Simulation summary

At the GGA-PBEsol level, Ca4La2As3O2 (I4/mmm) shows a N(E) within ~0.4 eV of E_F of 0.262 states/eV per atom, a polycrystalline shear modulus in the Voigt-Reuss-Hill approximation of 40.68 GPa, an isotropic Young's modulus in the Voigt–Reuss–Hill (VRH) scheme of 102.1 GPa, an elastic tensor component C11 of 118.0 GPa, an elastic tensor component C12 of 60.13 GPa and an elastic tensor component C13 of 31.63 GPa.
At the HSE level, neutral V_C (next to 2 Ta and 4 Ti) in Ti3TaC2 (R-3m) (24 atoms per supercell) shows a N(E) within ~0.4 eV of E_F of 0.514 states/eV per atom.
At the r²SCAN level, Fe_Ru in TaMoRu3Pt3 (P-6m2) (substituted fraction x = 1/9) shows a N(E) within ~0.4 eV of E_F of 0.627 states/eV per atom, a spin polarization P close to the Fermi level of -8.10 %, a net spin magnetization integrated over the cell of 2.174 Bohr magnetons and a maximum spin magnetic moment on a single atom of 2.816 Bohr magnetons.
According to GGA-PBEsol, Mn2IrPtSn2 (P-4m2) has a N(E) within ~0.4 eV of E_F of 0.752 states/eV per atom, a spin polarization P close to the Fermi level of -21.81 %, a polycrystalline shear modulus in the Voigt-Reuss-Hill approximation of 29.76 GPa, an isotropic Young's modulus in the Voigt–Reuss–Hill (VRH) scheme of 82.60 GPa, a maximum spin magnetic moment on a single atom of 3.545 Bohr magnetons and a Poisson's ratio ν_H in the Hill approximation of 0.388. As measured, MnPt0.5Ir0.5Sn (alloy, cubic half-Heusler, F-43m) has an ordered moment of 3.17 μB (for Mn, 2 K, powder neutron diffraction).
At the GGA-PBEsol level, MgIn2CuAl3Ge2 (Amm2) shows a N(E) within ~0.4 eV of E_F of 0.351 states/eV per atom and a mixing energy relative to Mg3CuAl3Ge2 and In3CuAl3Ge2 in the P-62m structure of 11.23 meV per atom.
According to optB88-vdW, Bi_Se (next to 3 Cu and 1 Ge) in orthorhombic copper germanium selenide (Imm2) (substituted fraction x = 1/15) has a N(E) within ~0.4 eV of E_F of 0.266 states/eV per atom.
At the WC level, Ge_Al (site 2 of 7) in Ni4Cu3Al7 (Amm2) (14.3% Ge doping) shows a N(E) within ~0.4 eV of E_F of 0.298 states/eV per atom.
According to r²SCAN, SrMgAuAg (R3m) has a N(E) within ~0.4 eV of E_F of 0.416 states/eV per atom.
According to HSE, P_C in Ni6Zn2C (P4/mmm) (substituted fraction x = 1/4) has a N(E) within ~0.4 eV of E_F of 0.302 states/eV per atom.
According to PBEsol+SOC, Mn_Cu in Au3Cu (Pm-3m) (25% Mn doping) has a N(E) within ~0.4 eV of E_F of 0.351 states/eV per atom, a net spin magnetization integrated over the cell of 4.626 Bohr magnetons, a maximum spin magnetic moment on a single atom of 4.074 Bohr magnetons and a largest magnitude of the atomic orbital moment μ_L of 0.012 Bohr magnetons.
According to optB88-vdW, Ga_In in damiaoite (PtIn2) (6.25% Ga doping) has a N(E) within ~0.4 eV of E_F of 0.423 states/eV per atom.
According to BEEF-vdW, La_Ti (7-fold site) in Ti5Se4 (I4/m) (6.67% La doping) has a N(E) within ~0.4 eV of E_F of 0.831 states/eV per atom.
At the HSEsol level, Zr4GaAl (P4/mcc) shows a N(E) within ~0.4 eV of E_F of 0.816 states/eV per atom.
According to HSE, Zn_Al in trititanium aluminide (I4/mmm) (substituted fraction x = 1/9) has a N(E) within ~0.4 eV of E_F of 0.663 states/eV per atom.
At the optPBE-vdW level, neutral Bi_Ag in Pd5Ag2Bi (C2/m) (32 atoms per supercell) shows a N(E) within ~0.4 eV of E_F of 0.450 states/eV per atom.
At the GAM level, Hg substituting for In in Ag5In (R3m) (1 in 4) (remark: doubtful) shows a N(E) within ~0.4 eV of E_F of 0.278 states/eV per atom.
According to TM, Pt5GaBi (P4/mmm) has a N(E) within ~0.4 eV of E_F of 0.413 states/eV per atom.
At the HISS level, S_P in CaRhP (P213) (substituted fraction x = 1/8) shows a N(E) within ~0.4 eV of E_F of 0.207 states/eV per atom.
At the GGA-PBEsol level, ZrRhAu (I4mm) shows a N(E) within ~0.4 eV of E_F of 0.587 states/eV per atom.
According to rVV10, Ni_Ta in 1T-tantalum(IV) sulfide (substituted fraction x = 1/9) has a N(E) within ~0.4 eV of E_F of 0.465 states/eV per atom, a spin polarization P close to the Fermi level of -10.54 %, a net spin magnetization integrated over the cell of 1.968 Bohr magnetons and a maximum spin magnetic moment on a single atom of 1.126 Bohr magnetons.
According to r²SCAN, Hf_Zr in C15 ZrCo2 (Fd-3m) (substituted fraction x = 1/8) has a N(E) within ~0.4 eV of E_F of 1.208 states/eV per atom.
At the HSE level, Bi substituting for Ti in Ti2ZnN (P63/mmc) (6.25% Bi) shows a N(E) within ~0.4 eV of E_F of 0.315 states/eV per atom.
At the TM level, Ca2Ir5B4 (Fmmm) shows a N(E) within ~0.4 eV of E_F of 0.332 states/eV per atom.
According to rVV10, neutral V_La in La2Ni9Si (Cmmm) (36 atoms per supercell) has a N(E) within ~0.4 eV of E_F of 1.152 states/eV per atom.
At the HSE level, CrGa4 (R-3m) shows a N(E) within ~0.4 eV of E_F of 0.128 states/eV per atom.
At the TASK level, a substitutional vanadium impurity at the Mo site (14-fold site) in Ta2Mo3 (I4/mmm) (substituted fraction x = 1/15) shows a N(E) within ~0.4 eV of E_F of 0.586 states/eV per atom.
According to HISS, Ga3AlP2Sb2 (R3m) has a N(E) within ~0.4 eV of E_F of 0.010 states/eV per atom.
According to r²SCAN, Au substituting for Pt (next to 8 Pt and 4 V) in VCrPt6 (P4/mmm) (1 in 24) has a N(E) within ~0.4 eV of E_F of 0.905 states/eV per atom, a spin polarization P close to the Fermi level of 52.14 %, a net spin magnetization integrated over the cell of 17.71 Bohr magnetons and a maximum spin magnetic moment on a single atom of 3.355 Bohr magnetons.
According to GGA-PBEsol, Ba4Pd2Au (R-3m) has a N(E) within ~0.4 eV of E_F of 0.574 states/eV per atom.
At the HSE level, Ni_Mn in CaMn4Al8 (I4/mmm) (25% Ni doping) shows a N(E) within ~0.4 eV of E_F of 0.327 states/eV per atom, a spin polarization P close to the Fermi level of -33.63 %, a net spin magnetization integrated over the cell of 11.12 Bohr magnetons and a maximum spin magnetic moment on a single atom of 3.911 Bohr magnetons.
According to r²SCAN, neutral Ga_Ru (14-fold site) in Zr3Ru4Ga (R-3m) (32 atoms per supercell) has a N(E) within ~0.4 eV of E_F of 0.328 states/eV per atom.
According to HSE, Mn_Mo (next to 8 Ta) in Ta5Mo4 (P-3m1) (substituted fraction x = 1/16) has a N(E) within ~0.4 eV of E_F of 0.632 states/eV per atom.